Calculated properties

Within DFT-PBEsol, an atomically thin sheet of ScAsSe2Te (remark: doubtful: differences from other cells or methods may come from unequal k-meshes, smearings or other settings) is found to have an average two-dimensional elastic modulus E2D of 75.12 N/m.
TaTiS4 (Cmmm) was studied in MACE-MPA-0 (machine-learned potential), where its minimum optical phonon frequency ω_min at the Γ point (imaginary modes negative) equals 61.42 cm⁻¹.
Within DFT-PBE, Bi2Ni2Sr (P21/m) is found to have an a of 4.775 Å, a b-axis length of 4.658 Å, a unit-cell edge length c of 10.40 Å and a β angle of the conventional unit cell of 91.90 deg.
Within HSEsol, an atomically thin sheet of Cd2PCl (remark: doubtful) is found to have an EA of 4.4 eV.
CdPb2Se3 (P-3m1) was studied in MACE-MPA-0 (machine-learned potential), where its bulk elastic modulus equals 48 GPa.
PdPtCo2 (Pmmm) (ferromagnetic (110) sheets with alternating magnetization) was studied in DFT-PBE, where its net magnetization equals 0.0 Bohr magnetons per atom.
Measurements on unstrained TiS2 (P-3m1) find a volume of 18.96 Å³/atom (diffraction). TiS2 (P-3m1) (-2.4% [1-100] uniaxial strain) was studied in DFT (LDA), where its mean atomic volume equals 17 Å³/atom.
PbZrO3 (Pnma) (+3% uniaxial strain along [010]) was studied in DFT-PBEsol (remark: doubtful), where its hole effective mass (harmonic mean over directions) equals 0.857 m₀.
Within PBE+D3, cubic K2SiF6 (Fm-3m) ([001] axis strained by +1.6%, remaining dimensions unchanged) (remark: doubtful) is found to have a hole effective mass (harmonic mean over directions) of 5.840 m₀.
Within DFT (LDA), Co6WTa (P-6m2) is found to have a theoretical electronic band gap of 0.0 eV.
1T-FeI2 was studied in r²SCAN+rVV10, where its mean atomic volume equals 31 Å³/atom.
Within DFT-PBEsol, LaTiNSe2 (I212121) (remark: doubtful) is found to have a near-Fermi-level density of states (DOS, window half-width ≈ 0.2 eV) of 0.241 states/eV per atom.
Experiment gives Si0.5Ge0.5 (diamond-type random alloy, Fd-3m) a highest zone-centre phonon of 490 cm⁻¹ (film, 300 K, Raman scattering). Within MACE-MPA-0 (machine-learned potential), ordered Si0.5Ge0.5 (Pmma) (sheared by +1.8% between the [010] and [100] axes) (remark: without LO-TO splitting) is found to have a top zone-centre optical mode of 413 cm⁻¹.
ReWO6 (P4/mmm) (at p = 6 GPa) was studied in PET-MAD-S 1.6 (machine-learned potential), where its mean atomic volume equals 13 Å³/atom.
Within SevenNet-l3i5+D3(BJ) (machine-learned potential), AsAlO3 (R3m) (at p = 4.5 GPa) is found to have a mean atomic volume of 11 Å³/atom.
Within DFT-PBEsol, NiPd (Pm-3m) (at 1.5 GPa) is found to have an a of 2.926 Å, a density ρ of 10.95 g/cc, an average nearest-neighbor distance of 2.534 Å and an average Pd-site bond length (8 nearest neighbors) of 2.534 Å.